Calculated properties

At the r2SCAN meta-GGA level, Rb₂Nb₃Tc₃Te₆ (space group Pm) shows a net magnetization of 0.00 μB per atom.

At the DFT (PBE) level, AgBi3Te3S2 (space group P21/m) shows a density of 7.15 g/cm^3, an energy above the lowest-energy combination of other phases of 27 meV atom⁻¹ and a cohesion energy of 2.85 eV per atom.

At the DFT (PBE) level, Li₂TaC₂ (space group P3̄m1) shows a ΔH_f of 0.04 eV per atom.

At the DD-r²SCANH with spin-orbit coupling level, LuSbO4 (space group C2/c) shows a DD-r2SCANH minimum direct gap minus fundamental gap of 0.09 eV.

According to r2SCAN meta-GGA, MnFeB (space group C2/m) has a calculated energy gap of 0.00 eV.

According to r²SCAN, at 300 K with vibrations, Ru₄Pt₄Sb (space group Cmmm) has a r2SCAN volume at 300 K including vibrational effects of 16.00 Å3/atom.

At the r2SCAN meta-GGA level, LaGdPdTe₃ (space group Cmcm) shows an atomic volume of 28.9 Å3/atom.

According to r2SCAN meta-GGA, Cs₃CuO₃ (space group P1̄) has a ΔH_f of -1.15 eV per atom.

According to HSE06 hybrid DFT, K₄Cu₄AlF₁₅ (space group Pm) has a calculated direct gap E_g^dir of 4.61 eV and a density of 3.63 g/cm^3.

At the r²SCAN+rVV10 level, Pt₂Au₂S₃ (space group I4₁/amd) shows a net magnetization of 0.00 μB per atom.

According to constrained RPA (on r²SCAN's bands without spin), Ba₂VO₄ (space group I4/mmm) (bands: r2scan) has a constrained-RPA on-site interaction U for the frontier d manifold of 3.5 eV, an on-site exchange interaction J of the frontier d bands in the constrained random-phase approximation of 0.40 eV, a U/W (cRPA, frontier d bands) of 1.66 and a ratio of the intersite electron-transfer energy cost to the hopping-induced orbital broadening of 1.82.

At the r2SCAN meta-GGA level, Mn₂V₃O₈ (space group R3̄) shows a ΔH_f of -2.38 eV per atom.

At the r²SCANh level, KLaF₄ (space group P4/mmm) shows a net magnetization of 0.00 μB per atom.

At the r2SCAN meta-GGA level, NiAs-type CoSe shows a net magnetization of 0.70 μB per atom.

Experimentally, LaPdTl (P-62m) has a volume of 24.02 Å³/atom (diffraction). At the r2SCAN meta-GGA level, LaPdTl (space group P6̄2m) shows an atomic volume of 24.6 Å3/atom.

According to r2SCAN meta-GGA, CsYF₄ (space group Fmmm) has a density of 4.49 g/cm^3, an energy above the lowest-energy combination of other phases of 38 meV atom⁻¹ and a cohesion energy of 5.34 eV per atom.

According to HSE06 hybrid DFT, MgScTa₂N₅ (space group Cm) has a calculated direct gap E_g^dir of 2.18 eV.

According to r²SCAN+U+rVV10, Co₂CrCl₆ (space group C2/m) (remark: the magnetic order is undecided) has a maximum on-site magnetic moment of 3.47 Bohr magnetons and a magnetic energy difference ΔE = E_other − E_FM (lowest-energy other order) of -2 meV per magnetic atom.

According to r²SCAN+rVV10, RuOCl2F (space group P42/mnm) has a net magnetization of 0.00 μB per atom.

At the r²SCAN+rVV10 level, HgAl2Se4 (space group Fd-3m) shows a modulus of rigidity (G) of 27 GPa and a modulus of elasticity of 72 GPa.

At the derived from the filling of voids (a learned potential's choice of filling) level, SrMnF₆ (space group R3̄m) shows a specific capacity Q at full Li insertion of 102 mAh/g.

In the lab, Rb2NaRhF6 (Fm-3m) shows a density of 4.42 g/cm³ (elpasolite, powder). According to r2SCAN meta-GGA, Rb₂NaRhF₆ (space group Fm3̄m) has a density of 4.49 g/cm^3, an energy above the lowest-energy combination of other phases of -67 meV atom⁻¹ and a cohesion energy of 3.99 eV per atom.

At the r²SCAN+U level, SrCoF₅ (space group C2/c) shows a net magnetization of 0.00 μB per atom.

According to r²SCANh, Ac2TiO2N2 (space group I4/mmm) has a calculated direct gap E_g^dir of 1.58 eV, a density of 8.93 g/cm^3 and an energy above the lowest-energy combination of other phases of 77 meV atom⁻¹.